DFT results

Crystal & Symmetry & System & measured & Theory & Result \\
\hline
NbTa2Hf2C5 & Cm & - & - & r2SCAN+SOC & average DOS within approximately ±0.4 eV of the Fermi level 0.258 states/eV per atom \\
WTiSe4 & P-6m2 & Nb substituting for W, 1 in 4 & - & optB86b-vdW & average DOS within approximately ±0.4 eV of the Fermi level 0.468 states/eV per atom \\
CuAl7 & C2/m & neutral Cu vacancy, 32-atom cell & - & r2SCAN meta-GGA & average DOS within approximately ±0.4 eV of the Fermi level 0.355 states/eV per atom \\
WNbS2Se2 & P3m1 & As-on-S substitution (next to 3 Nb), 1 in 8 & - & GFN1-xTB (tight binding) & average DOS within approximately ±0.4 eV of the Fermi level 0.608 states/eV per atom \\
Al2W3Hf3C4 & P3m1 & - & - & DFT (PBEsol) & average DOS within approximately ±0.4 eV of the Fermi level 0.373 states/eV per atom \\
WZr2MoSe8 & Pmm2 & - & - & r2SCAN meta-GGA & average DOS within approximately ±0.4 eV of the Fermi level 0.487 states/eV per atom \\
NbSi2 & P3_212 & neutral interstitial O atom, 27-atom cell & - & DFT (PBEsol) & average DOS within approximately ±0.4 eV of the Fermi level 0.295 states/eV per atom \\
Si4Ge3C & P-43m & neutral Si-on-C antisite, 32-atom cell & - & GFN1-xTB (tight binding) & average DOS within approximately ±0.4 eV of the Fermi level 0.097 states/eV per atom \\
NbTaCN & P3m1 & - & - & DFT (PBEsol) & average DOS within approximately ±0.4 eV of the Fermi level 0.491 states/eV per atom \\
Li9Al4 & P-1 & - & - & rSCAN & average DOS within approximately ±0.4 eV of the Fermi level 0.234 states/eV per atom \\
Fe2AlB2 & Cmmm & - & ordered moment 1 μB (orthorhombic AlFe2B2 type, powder, for Fe, magnetometry) & rSCAN & average DOS within approximately ±0.4 eV of the Fermi level 0.211 states/eV per atom; DOS spin polarization near EF 15.56 %; highest spin magnetic moment among all atomic sites 1.596 Bohr magnetons \\
Ni3CoFe2B6 & Amm2 & - & - & r2SCAN meta-GGA & average DOS within approximately ±0.4 eV of the Fermi level 0.313 states/eV per atom; DOS spin polarization near EF -2.55 %; highest spin magnetic moment among all atomic sites 1.647 Bohr magnetons \\